{"compound": "Ag2YMg", "space_group": "Fm-3m", "method": "PBEsol", "remark": "without LO-TO splitting", "top zone-centre optical mode [cm^-1]": 209}
{"compound": "CdO", "space_group": "Fm-3m", "system": "-1.2% biaxial strain in the (001) plane", "method": "HISS", "V/N [Å³ per atom]": 13, "observed": "unstrained CdO (Fm-3m): volume = 12.95 Å³/atom (diffraction)"}
{"compound": "Mg2AgGaSe4", "space_group": "I-42m", "system": "+1.12% shear strain between [100] and [001]", "method": "mBJ", "calculated Eg [eV]": 2.5}
{"compound": "Zn2Mg2STe3", "space_group": "Pm", "method": "PBEsol", "remark": "without LO-TO splitting", "top zone-centre optical mode [cm^-1]": 314}
{"compound": "In2CoSc3", "space_group": "P4/mmm", "method": "WC", "density of states N(E) averaged over approximately EF ± 0.2 eV [states/eV per atom]": 0.512, "spin polarization ratio near the Fermi energy [%]": -3.66, "maximum atom-resolved spin moment [Bohr magnetons]": 0.853}
{"compound": "AlIn2ScN4", "space_group": "P2/m", "method": "PBEsol on HSE06 bands+SOC", "direction-averaged μe at room temperature [cm²/(V s)]": 1025, "directionally averaged hole mobility at room temperature [cm²/(V s)]": 131.3}
{"compound": "AlNiCrTi", "space_group": "F-43m", "system": "[001] axis strained uniaxially by +1.2%", "method": "r²SCAN", "remark": "without LO-TO splitting", "top zone-centre optical mode [cm^-1]": 321}
{"compound": "Zn2Ti3Hf", "space_group": "P-3m1", "system": "at the lattice parameters of HfTi3Al2", "method": "LDA", "density of states N(E) averaged over approximately EF ± 0.2 eV [states/eV per atom]": 1.653, "maximum atom-resolved spin moment [Bohr magnetons]": 0.000}
{"compound": "InPt5P", "space_group": "P4/mmm", "method": "HSEsol", "remark": "without LO-TO splitting", "top zone-centre optical mode [cm^-1]": 348}
{"compound": "ZnAu2CaSr", "space_group": "Imm2", "method": "PBEsol", "formation energy per atom [eV atom⁻¹]": -0.6}
{"compound": "Hf2LaBaO6", "space_group": "P4/mmm", "method": "MACE-MPA-0 (machine-learned potential)", "V/N [Å³ per atom]": 14}
{"compound": "Al2In3P3As2", "space_group": "R3m", "system": "at a pressure of 3 GPa", "method": "HSE06", "relative change in volume ΔV/V0 [%]": -3.791}
{"compound": "HgCd4Te5", "space_group": "R3m", "method": "TASK", "calculated lowest direct bandgap [eV]": 1.011, "observed": "HgCd4Te5 (alloy, F-43m): band gap = 1.05 eV (300 K, optical transmission)"}
{"compound": "1T-HfSe2", "system": "[1-100] axis strained uniaxially by +1.6%", "method": "PET-MAD-S 1.6+D3(BJ) (machine-learned potential)", "V/N [Å³ per atom]": 25}
{"compound": "LiNCO", "space_group": "R-3", "method": "r²SCAN", "softest optical mode frequency at q = 0 (negative if unstable) [cm^-1]": 89.98, "average ε∞": 2.374, "n∞ (orientational average)": 1.541, "birefringence n∥ − n⊥ relative to the optic axis": 0.316}
{"compound": "Au", "space_group": "R-3m", "method": "HSE06", "remark": "doubtful: it includes the strain energy of another functional's geometry", "structural energy difference ΔE relative to the fcc phase [meV per atom]": 19.00}
{"compound": "Hg2Mg2Se3Te", "space_group": "R3m", "system": "(11-20) biaxial strain, ε∥ = +2%, ε⊥ = 0", "method": "MACE-MPA-0 (machine-learned potential)", "strain energy [meV per atom]": 6.526, "mean in-plane stress σ∥ (positive = tensile) [GPa]": 1.627}
{"compound": "GeZr3C3Sn", "space_group": "Amm2", "method": "HSE06", "remark": "without LO-TO splitting", "top zone-centre optical mode [cm^-1]": 586}
{"compound": "BaAuZn2Sn", "space_group": "I4mm", "method": "r2SCAN+SOC", "calculated Eg [eV]": 0.0}
{"compound": "Ta2GaAlO8", "space_group": "Cm", "method": "r²SCAN", "density ρ [g cm⁻³]": 6.712, "mean nearest-neighbor separation [Å]": 1.876, "unit-cell parameter a [Å]": 12.30, "length of lattice vector b [Å]": 3.795, "cell parameter along the c axis [Å]": 6.527, "conventional unit-cell parameter β [°]": 107.7}
{"compound": "RuLaBa2O6", "space_group": "R-3", "method": "PBEsol", "remark": "not the ground state; doubtful: two programs disagree under PBEsol", "softest optical mode frequency at q = 0 (negative if unstable) [cm^-1]": 41.71}
{"compound": "Cu2MgPd3", "space_group": "P-3m1", "method": "EAM (force field)", "remark": "doubtful: it relaxed to a cell whose proportions differ from the given one's by over 8%", "C44 [GPa]": 21.71, "Voigt-Reuss-Hill Poisson ratio ν_VRH": 0.386, "vL (polycrystal) [km s⁻¹]": 4.391, "aggregate shear-wave velocity VS [km s⁻¹]": 1.893, "θD from the mean sound velocity [K]": 258.5}
{"compound": "Ga3In2As4Sb", "space_group": "R3m", "system": "-2% (0001) biaxial strain", "method": "PET-OMAD-S (machine-learned potential)", "strain energy [meV per atom]": 7.072, "mean in-plane stress σ∥ (positive = tensile) [GPa]": -2.251}
{"compound": "Cu3HfSe4", "space_group": "P-43m", "method": "HSE06", "V/N [Å³ per atom]": 24}